PtSeTe (C2/m); optB88-vdW; average volume per atom: 24.0 A^3/atom
MgTi2C (R3m); DFT-PBEsol; average volume per atom: 15.1 A^3/atom
Hg$_{7}$STe$_{6}$ (I$\bar{4}$m2); PET-OMat-S (machine-learned potential); average volume per atom: 35.4 A^3/atom
YBi (Pm-3m); DFT-r2SCAN; average volume per atom: 29.3 A^3/atom
Co$_{2}$TaSi$_{2}$ (cobalt tantalum silicide) (I4/mmm), +1.2% biaxial strain in the (100) plane; DFT-r2SCAN; average volume per atom: 12.6 A^3/atom
LuNiPb intermetallic (P6$_{3}$mc), at 4 GPa; DFT-r2SCAN; average volume per atom: 19.7 A^3/atom
AgAl intermetallic (Cmmm); DFT-PBEsol; average volume per atom: 18.9 A^3/atom [experimental value: AgAl (R-3m): volume = 17.18 Å³/atom (diffraction)]
Nb$_{4}$Au$_{3}$ intermetallic (P6/mmm); HISS; average volume per atom: 17.7 A^3/atom
InGa$_{2}$ intermetallic (I4/mmm), +3% uniaxial strain along [100]; DFT-r2SCAN; average volume per atom: 20.8 A^3/atom
zincblende MgTe; DFT-r2SCAN; average volume per atom: 33.7 A^3/atom [experimental value: MgTe (P63mc): volume = 32.42 Å³/atom (diffraction)]
KRbH$_{2}$S$_{2}$O$_{6}$ (P1); DFT-HSE06; average volume per atom: 15.0 A^3/atom
Ru3Co2Al5 (R-3m), at 3 GPa; LAK; average volume per atom: 12.7 A^3/atom
AcCd$_{2}$BiO$_{6}$ (actinium cadmium bismuth oxide) (R3), R3 order with 40% unlike pairs; DFT-HSE06; average volume per atom: 15.1 A^3/atom
V5S4 (I4/m); PET-OMAD-S (machine-learned potential); average volume per atom: 13.6 A^3/atom [experimental value: volume = 14.47 Å³/atom (diffraction)]
Cd$_{3}$MgSeTe$_{3}$ (P3m1), -3.6% biaxial strain in the (0001) plane; DFT-PBEsol; average volume per atom: 31.1 A^3/atom
Mn$_{3}$Fe$_{3}$Co$_{2}$Ni$_{2}$ intermetallic (P4mm), -0.75% biaxial strain in the (001) plane; MEAM (force field); average volume per atom: 11.6 A^3/atom
Sn4CSi3 (Amm2), +0.5% biaxial strain in the (001) plane; GFN1-xTB (tight binding); average volume per atom: 23.3 A^3/atom
Cu$_{7}$Tl intermetallic (Fm$\bar{3}$m); DFT-PBEsol; average volume per atom: 12.8 A^3/atom
WS$_{3}$ (tungsten sulfide) (P$\bar{1}$); rVV10; average volume per atom: 20.1 A^3/atom
PuAl3 (Pm-3m); DFT-PBEsol (remark: not the ground state); average volume per atom: 18.9 A^3/atom
Pd6Au5In (P2/m); MACE-MPA-0 (machine-learned potential); average volume per atom: 16.9 A^3/atom
Au5Ni2 (I4/mmm), at 2 GPa; PET-OMat-S (machine-learned potential); average volume per atom: 15.6 A^3/atom
PbTe$_{2}$ (lead telluride) (I4/mcm); DFT-PBEsol; average volume per atom: 32.1 A^3/atom
Al$_{3}$B$_{5}$N$_{8}$ (P$\bar{6}$m2), at 2 GPa; rev-vdW-DF2; average volume per atom: 10.6 A^3/atom